Q: What does PBE0 give for TiC (P6$_{3}$mc, #186)?
A: The theoretical bandgap is 1.1 eV.

Q: What does PBEsol give for Ta2O5 (Cmmm)?
A: The maximum first-shell bond length around tantalum is 2.193 angstrom.

Task: estimate the PBE result for 2H-SiC (P63mc) (started as wurtzite).
Answer: total energy with respect to the P63mc structure 3.54 meV per atom

Task: estimate the PBEsol result for Pb$_{3}$S$_{2}$Se (P$\bar{3}$m1, #164).
Answer: bulk modulus K 58 GPa

Task: estimate the PBE result for TaScO$_{4}$ (P$\bar{4}$m2, #115).
Answer: V/N 11 Å³/atom

Task: estimate the PBEsol result for Al$_{2}$Ga$_{2}$AsSb$_{3}$ (R3m, #160).
Answer: V/N 27 Å³/atom

Task: estimate the PBEsol result for Li2TaNbO6 (R-3) (-2.4% biaxial strain in the (0001) plane).
Answer: strain energy per atom 10.37 meV per atom and average in-plane stress (σ$_{xx}$ + σ$_{yy}$)/2 (tensile > 0) -6.286 GPa

Task: estimate the PET-OMat-S (machine-learned potential) result for ZrHfN$_{2}$ (C2/m, #12).
Answer: bulk modulus K 236 GPa

Q: What does optB88-vdW give for Sn$_{2}$CuAu (P$\bar{3}$m1, #164) (-1.5% uniaxial strain along [0001])?
A: The V/N is 22 Å³/atom.

In experiments on Cd (P63/mmc), the volume is 21.59 Å³/atom (diffraction).
Task: estimate the PBE+D3 result for Cd (P6/mmm, #191).
Answer: V/N 22 Å³/atom

Task: estimate the GW (G₀W₀@PBE) result for SnTlCsF$_{6}$ (P3m1, #156).
Answer: theoretical bandgap 8.2 eV

Task: estimate the EAM (force field) result for AlCu$_{3}$ (P4/mmm, #123) (-4.5% uniaxial strain along [001]).
Answer: min. optical phonon freq. at Γ (imag. as negative) 161.2 cm^-1

Task: estimate the revTPSS result for HfFe$_{2}$PbO$_{6}$ (R32, #155) (on the lattice of BaFe2HfO6).
Answer: net magnetic moment μ 0.7 Bohr magnetons per atom

In experiments on unstrained La3AgSiS7 (hexagonal, P63), a = 10.421 Å.
Task: estimate the PBE result for La3AgSiS7 (P63) (-0.5% biaxial strain in the (0001) plane).
Answer: a-axis length 10.44 angstrom, unit-cell edge length c 5.859 angstrom, ρ$_{calc}$ 4.668 g/cm³, mean nearest-neighbour distance 2.437 angstrom, distance from lanthanum to the closest atom in its first coordination shell 2.919 angstrom and maximum first-shell bond length around lanthanum 3.730 angstrom

Q: What does PET-MAD-S 1.6 (machine-learned potential) give for CsKClI (R3m) (+3.38% shear strain between [1-100] and [0001])?
A: The strain energy per atom is 1.727 meV per atom and the shear stress is 0.391 GPa.

Measurements on Zn2Y (Imma) find a formation enthalpy of -143.8 kJ/mol (powder, 298 K, zinc vapour pressure by dew point).
Task: estimate the AM05 result for Zn$_{2}$Y (P6$_{3}$/mmc, #194) (remark: doubtful: it includes the strain energy of another functional's geometry).
Answer: E$_{form}$ -0.3 eV/atom